Computed values

Task: estimate the HSE06 hybrid DFT result for CuPb3SbSe5 (P3m1, No. 156).
Answer: theoretical smallest direct gap 0.30 eV, ρ_calc 7.38 g/cc and energy above the convex hull of competing phases 39 meV per atom

Q: What does HSE06 hybrid DFT give for CsCuPSeTe2 (P2_1/c, No. 14)?
A: The theoretical smallest direct gap is 1.91 eV and the theoretical fundamental gap including spin–orbit effects is 1.71 eV.

Experiment gives BrGaSe (phase not stated) a density of 3.96 g/cm³.
Q: What does HSE06+D3 give for BrGaSe (Pnnm, No. 58)?
A: The theoretical smallest direct gap is 3.22 eV, the theoretical fundamental gap including spin–orbit effects is 3.11 eV, the ρ_calc is 4.74 g/cc and the energy above the convex hull of competing phases is 9 meV per atom.

Task: estimate the HSE06 hybrid DFT result for Ba2ErCl7 (P21/c) (remark: 4f levels left out).
Answer: theoretical smallest direct gap 6.39 eV and theoretical fundamental gap including spin–orbit effects 6.27 eV

Task: estimate the HSE06 hybrid DFT result for AlF5LiRb (C2/c, No. 15).
Answer: theoretical smallest direct gap 9.58 eV

Q: What does HSE06 hybrid DFT give for La3O7Rh (Cmcm, No. 63)?
A: The theoretical smallest direct gap is 1.24 eV and the theoretical fundamental gap including spin–orbit effects is 0.99 eV.

Task: estimate the HSE06 hybrid DFT result for Li2Na3O5Sb (C2/m, No. 12).
Answer: theoretical smallest direct gap 4.34 eV

Q: What does HSE06 hybrid DFT give for Y2WMoB8 (Pmc21)?
A: The theoretical smallest direct gap is 0.60 eV.

Q: What does HSE06+D3 give for IrSSe2Y (Pnma, No. 62)?
A: The theoretical smallest direct gap is 1.77 eV and the ρ_calc is 8.26 g/cc.

Task: estimate the HSE06 hybrid DFT result for BiCs4Dy3S6Se2 (R-3m, No. 166) (remark: 4f levels left out).
Answer: theoretical smallest direct gap 3.19 eV

Task: estimate the HSE06 hybrid DFT result for BaKS3Y (C2/m, No. 12).
Answer: theoretical smallest direct gap 3.43 eV

Task: estimate the HSE06 hybrid DFT result for YAlSe2Cl2 (P2/c).
Answer: theoretical smallest direct gap 4.24 eV

Q: What does HSE06 hybrid DFT give for Cs2SnTe4Zn (Fddd, No. 70)?
A: The theoretical smallest direct gap is 1.81 eV and the theoretical fundamental gap including spin–orbit effects is 1.59 eV.

Q: What does HSE06 hybrid DFT give for Be4HfN4 (I4/m, No. 87)?
A: The theoretical smallest direct gap is 1.51 eV.

Task: estimate the HSE06 hybrid DFT result for CsGaGe28P4 (F-43m, No. 216).
Answer: theoretical smallest direct gap 1.08 eV, ρ_calc 4.54 g/cc and energy above the convex hull of competing phases 93 meV per atom

Experimentally, TiO2 (Pnma) has a density of 3.87 g/cm³ (TiO2-R (ramsdellite)). Experimentally, TiO2 (anatase, I41/amd) has a smallest direct gap of 3.5 eV.
Q: What does B3LYP give for ramsdellite-type titania?
A: The theoretical smallest direct gap is 4.49 eV, the ρ_calc is 3.78 g/cc and the energy above the convex hull of competing phases is 75 meV per atom.

Q: What does HSE06 hybrid DFT give for Hg5MgS6 (C2, No. 5)?
A: The theoretical smallest direct gap is 2.66 eV, the ρ_calc is 6.64 g/cc and the energy above the convex hull of competing phases is 31 meV per atom.

Q: What does HSE06+D3 give for aluminum monosulfide (R-3m, No. 166)?
A: The theoretical smallest direct gap is 3.21 eV, the ρ_calc is 2.34 g/cc and the energy above the convex hull of competing phases is 86 meV per atom.

In the lab, Ga2GeN4Zn (alloy, P63mc) shows a band gap of 3.02 eV.
Q: What does HSE06 hybrid DFT give for Ga2GeN4Zn (Pmn2_1, No. 31)?
A: The theoretical smallest direct gap is 3.23 eV and the theoretical fundamental gap including spin–orbit effects is 3.23 eV.

Task: estimate the HSE06 hybrid DFT result for Ac2CuSbSe5 (Pnma, No. 62).
Answer: theoretical smallest direct gap 1.40 eV

Task: estimate the HSE06 hybrid DFT result for ZnBeTe2 (I-42d).
Answer: theoretical smallest direct gap 2.87 eV

Task: estimate the HSE06 hybrid DFT result for beryllium titanate (R-3c, No. 167).
Answer: theoretical smallest direct gap 4.16 eV

Q: What does HSE06 hybrid DFT give for BF6P (P2_12_12_1, No. 19)?
A: The theoretical smallest direct gap is 7.67 eV.

Q: What does r2SCAN+U give for CdCuO6Pt2 (Cmmm, No. 65)?
A: The theoretical smallest direct gap is 0.66 eV.